According to DFT-LDA, B2 VMn (110) (15.9-Å-thick slab) (remark: doubtful) has a D(E) averaged from about 0.2 eV below to about 0.2 eV above EF of 0.697 states/eV per atom.
At the LDA+SOC level, a free-standing 2D crystal of rhombohedral WS2 (thickness 1 layer) shows an electron affinity of 4.17 eV.
According to HSE06 hybrid DFT, a neutral Li interstitial (Li_{i}) in orthorhombic Li2CuO2 (space group No. 71) (supercell size: 25 atoms) has a calculated HOMO-LUMO energy gap ΔEHL of 0.000 eV, a net spin magnetic moment per cell of 4 μB and a highest spin moment of any atom of 0.611 μB.
According to GGA-PBEsol, monoclinic TiGe2O6 (001) (space group No. 15) (5.2-Å-thick slab) has a surface formation energy of 1.12 J/m^2.
At the GGA-PBEsol level, a Mn-on-Fe substitution (MnFe) (12-fold site) in tetragonal Fe2As (space group No. 129) (1 in every 16 substituted) shows a D(E) averaged from about 0.4 eV below to about 0.4 eV above EF of 1.008 states/eV per atom, a spin polarization P close to the Fermi level of -51.49 %, a net spin magnetic moment per cell of 26.21 μB and a highest spin moment of any atom of 2.149 μB.
According to PBE+D3(BJ), rhombohedral Ga2NAs (space group No. 160) (remark: doubtful: it includes the strain energy of another functional's geometry) has a formation energy of 0.15 eV per atom.
At the HSE06 hybrid DFT level, a La-on-Zr substitution (LaZr) (site 1 of 2) in tetragonal ordered Hf0.25Zr0.75O2 (space group No. 115) (x_La = 16.7%) (remark: doubtful) shows a net spin magnetic moment per cell of 0.000 μB and a highest spin moment of any atom of 0.000 μB.
At the GGA-PBE level, a Ga-on-Al substitution (GaAl) in rhombohedral ordered Sc0.4In0.2Al0.4N (space group No. 166) (1 in every 8 substituted) shows a cell parameter a of 3.112 Å, a lattice parameter c of 38.14 Å, an average nearest-neighbor distance at the 6-coordinate dopant site of 2.158 Å and a relative change in mean atomic volume of 0.626 %.
According to r²SCAN+D3(BJ), a neutral Se-on-S antisite (SeS) in trigonal ordered In0.5Ga0.5S0.25Se0.75 (space group No. 156) (32-atom simulation cell, with respect to the elemental phases) (remark: doubtful: it includes the strain energy of another functional's geometry) has a formation enthalpy of 0.12 eV.
According to GGA-PBEsol, C54-TiSi2 (001) (8.5-Å-thick slab) has an average nearest-neighbour interatomic distance of 2.505 Å, a vertical distance between the film's topmost and bottommost nuclei of 6.405 Å and a shortest interatomic distance of 2.481 Å.
According to GGA-PBE, the (100) surface of W2MoSi6 (space group C2/m) (5.9 Å film) has an average nearest-neighbour interatomic distance of 2.437 Å, a vertical distance between the film's topmost and bottommost nuclei of 5.452 Å and a shortest interatomic distance of 2.339 Å.
At the GGA-PBEsol level, tetragonal Nb2CN (110) (space group No. 123) (4.4-Å-thick slab) shows an E_vac − EF of 3.35 eV.
At the revPBE level, Bi substituting for Mo in a sheet of NbMoS4 (under -1% of biaxial strain in its plane, 25% Bi) shows an E_vac − EF of 5.75 eV.
At the HSE06@PBE level, the (001) surface of KSbS2 (space group C2/c) (8.9 Å film) shows an electron affinity of 2.96 eV.
According to MACE-MPA-0+D3(BJ) (machine-learned potential), monoclinic ordered AlAs0.75Sb0.25 (010) (space group No. 8) (8.2-Å-thick slab) has a surface formation energy of 0.81 J/m^2.
According to r²SCAN+D3(BJ), a neutral Cu interstitial defect (Cu_{i}) in trigonal Se (space group No. 152) (27-atom simulation cell, with respect to the elemental phases) (remark: doubtful: it includes the strain energy of another functional's geometry) has a formation enthalpy of 1.59 eV.
According to GGA-PBEsol, an As-on-S substitution (AsS) (next to 1 Be and 3 Zn) in rhombohedral Mg2BeZn2S5 (space group No. 160) (1 in every 20 substituted) has a cell parameter a of 3.785 Å, a lattice parameter c of 47.35 Å, an average nearest-neighbor distance at the 4-coordinate dopant site of 2.340 Å and a relative change in mean atomic volume of 0.734 %.
According to GGA-PBE, rhombohedral TiTaC2 (11-20) (space group No. 166) (4.7-Å-thick slab) has a surface formation energy of 3.65 J/m^2.
According to r²SCAN+D3(BJ)-ATM, trigonal Pt2Al3 (10-10) (space group No. 164) (3.6-Å-thick slab) has a surface formation energy of 2.28 J/m^2.
At the PET-OMat-S (machine-learned potential) level, orthorhombic ordered Ga0.5Al0.5As0.5P0.5 (space group No. 24) shows a transverse sound velocity vt of the polycrystalline aggregate of 3.381 km s⁻¹ and a Debye temperature derived from elastic moduli of 397.4 K.
According to GGA-PBE, the (100) surface of FeB-type HfSi (space group Pnma) (13.6 Å film) has an E_vac − EF of 2.78 eV.
At the DFT-LDA level, hexagonal GeO2 (space group No. 194) shows a V/N of 21.0 Å³/atom. As measured, GeO2 (P42/mnm) has a volume of 9.26 Å³/atom (diffraction).
At the DFT-LDA level, monoclinic ordered Ge1.5SnSi0.5N4 (space group No. 6) shows a formation energy of -0.41 eV per atom.
According to DFT-LDA, trigonal MoSiC2 (11-20) (space group No. 156) (9.3-Å-thick slab) has a D(E) averaged from about 0.2 eV below to about 0.2 eV above EF of 0.384 states/eV per atom.
According to RPBE+D3, monoclinic ordered Sn0.5Si0.5O2 (010) (space group No. 14) (4.6-Å-thick slab) has an ionisation energy of 7.73 eV.
At the GGA-PBE level, tetragonal La2Cu2In (space group No. 127) shows a cell parameter a of 7.912 Å, a lattice parameter c of 3.931 Å, a ρ_calc of 7.013 g cm⁻³, an average nearest-neighbour interatomic distance of 2.881 Å and a shortest interatomic distance of 2.593 Å. In the lab, La2Cu2In (P4/mbm) shows a = 7.808, c = 4.001 Å (diffraction).
At the GGA-PBEsol level, monoclinic ordered Sn0.5Ge0.25Si0.25O2 (space group No. 12) shows a directional harmonic mean hole mass ⟨1/mh*⟩⁻¹ of 1.404 mₑ.
According to GGA-PBE, a neutral Al-on-Sc antisite (AlSc) in rhombohedral ordered Sc0.5Al0.5N (space group No. 166) (biaxially strained by +2% in the (0001) plane ({111} in cubic notation), cell of 32 atoms, elemental reference states) (remark: doubtful: it includes the strain energy of another functional's geometry) has a formation enthalpy of 1.62 eV.
At the SevenNet-0+D3(BJ) (machine-learned potential) level, an Al-on-Cd substitution (AlCd) (site 2 of 3) in rhombohedral Cd5ZnSe6 (space group No. 146) (1 in every 10 substituted) shows a substitution energy of -0.57 eV.
According to PET-OMat-S (machine-learned potential), a neutral C interstitial in Au (space group Fm-3m) (27-atom cell, from the pure elements) has a formation enthalpy of 3.97 eV.
At the DFT-LDA level, ZrTi2N3 (space group I4/mmm) shows a D(E) averaged from about 0.4 eV below to about 0.4 eV above EF of 0.406 states/eV per atom.
According to rev-vdW-DF2, Ge8S4TeSe3 (space group Cm) has a mixing enthalpy with respect to Pmn21 Ge2SSe and Pmn21 Ge2STe of 5.964 meV/atom and a directional harmonic mean hole mass ⟨1/mh*⟩⁻¹ of 0.308 mₑ.